With AM05, we obtain for WCo2Ni (P4/mmm) (remark: without LO-TO splitting) a highest Γ-point phonon frequency of 280 cm⁻¹. Calculations on YNbO$_{4}$ (P2/c) with hybrid DFT (HSE06) yield a mean separation ⟨d⟩ between niobium and its 6 closest neighbors of 2.019 angstrom. With hybrid DFT (HSE06), we obtain for WC-type RuB an electronic DOS in a window of about ±0.2 eV centered on the Fermi energy of 0.184 states/eV per atom and a ⟨v$_{F}$⟩ of 9.623 10⁵ m/s. Calculations on SnFBr (C2/m) (pressurized to 2 GPa) with r2SCAN+rVV10 yield a min. optical phonon freq. at Γ (imag. as negative) of 42.48 cm⁻¹. Calculations on LaAg$_{2}$Al$_{2}$ (I4/mmm) with r2SCAN+SOC yield an electronic DOS in a window of about ±0.2 eV centered on the Fermi energy of 0.558 states/eV per atom. With hybrid DFT (HSE06), we obtain for CdWN2 (P63mc) (on the lattice of ZnWN2) (remark: without LO-TO splitting) a highest Γ-point phonon frequency of 1023 cm⁻¹. With hybrid DFT (HSE06), we obtain for CaZnRuSi2 (I-4m2) an electronic DOS in a window of about ±0.2 eV centered on the Fermi energy of 0.407 states/eV per atom. In experiments on unstrained Mn2CoSn (F-43m), the saturation moment per atom is 0.745 μB (polycrystal, 5 K, SQUID). With HSE03, we obtain for Mn$_{2}$CoSn (F-43m) (-2.4% [111] uniaxial strain) a net magnetization of 2.27 μ_B/atom. With r2SCAN+rVV10, we obtain for YNi$_{2}$Cu$_{4}$ (I4/mmm) a mean atomic volume of 13.1 Å^3/atom. With DFT-PBEsol, we obtain for Fe$_{3}$Al$_{2}$Si (P-3m1) an electronic DOS in a window of about ±0.2 eV centered on the Fermi energy of 0.910 states/eV per atom, a DOS spin polarization near E$_{F}$ of -33.77 %, a G$_{Hill}$ of 130.2 GPa, a VRH-averaged elastic modulus E of 325.2 GPa, a stiffness matrix element C11 of 408.3 GPa and a stiffness matrix element C12 of 134.0 GPa. Calculations on AgCuAl$_{2}$Te$_{4}$ (I-42m) with hybrid DFT (HSE06) yield a hole effective mass (harmonic mean over directions) of 0.295 m0. In the lab, SiS2 (Ibam) shows a density of 2020 kg/m³ (298 K). Calculations on SiS2 (P42/mnm) with DFT (r2SCAN) yield a crystallographic density D$_{x}$ of 2.874 g/cm³, a mean nearest-neighbor separation of 2.222 angstrom, a lattice parameter a of 5.686 angstrom, a c-axis lattice parameter of 3.295 angstrom and an average distance from the S site to its 3 nearest neighbors of 2.325 angstrom. With mTASK, we obtain for Li2ZnSi (F-43m) a computed electronic band gap of 1.27 eV. Calculations on In5PAs3Sb (Imm2) with DFT-PBEsol yield a bulk modulus B$_{0}$ of 54 GPa. With SevenNet-l3i5 (machine-learned potential), we obtain for K2SeCl4 (I4/mmm) an E$_{form}$ of -1.29 eV/atom. With LDA+U, we obtain for MoSe3 (Pnma) a computed minimum direct band gap of 0.314 eV.